Simulation summary

Crystal	Space group	Case	experiment	Theory	Atomic volume [Å³/atom]
orthorhombic Ta2O5	Cmmm	(100) plane strained biaxially by +1%	unstrained Ta2O5 (Pmmm): volume 12.73 Å³/atom (diffraction)	RPBE	14.4
monoclinic ordered Cd0.2Zn0.8S0.8Te0.1Se0.1	Pm	-	-	Stillinger-Weber (force field)	22.0
trigonal ordered AlAs0.5Sb0.5	P3m1	(0001) plane strained biaxially by -2%	-	PBEsol	25.1
monoclinic ordered In0.75Ga0.25Te0.5Se0.5	C2	-2.4% strain applied along the [001] axis	-	SevenNet-0 (machine-learned potential)	30.5
cubic NiAsSe	P213	P = 8 GPa	NiAsSe (P213) at ambient pressure: volume 16.66 Å³/atom (diffraction)	rSCAN	15.6
Bi2O2Se	I4/mmm	-0.75% uniaxial strain along [001]	unstrained Bi2O2Se (I4/mmm): volume 18.49 Å³/atom (diffraction)	PBE	19.0
ZrTa2N3	C2/m	at 5 GPa	-	PET-MAD-S 1.6 (machine-learned potential)	11.0
BiScO3	R3c	-	BiScO3 (C2): volume 13.73 Å³/atom (diffraction)	PBEsol	13.5
InSbNAs	P3m1	-	-	PET-OMat-S (machine-learned potential)	23.4
hexagonal Ta5Si3	P63/mcm	+1% biaxial strain in the (0001) plane	unstrained Ta5Si3 (I4/mcm): volume 15.44 Å³/atom (diffraction)	PET-OMAD-S (machine-learned potential)	16.0
monoclinic ordered Hf0.5Ti0.5N	C2/m	C2/m-type ordering	-	SevenNet-0 (machine-learned potential)	10.7
hexagonal NbO2	P63/mmc	-	NbO2 (I41/a): volume 11.59 Å³/atom (diffraction)	PBE+D3(BJ)	12.3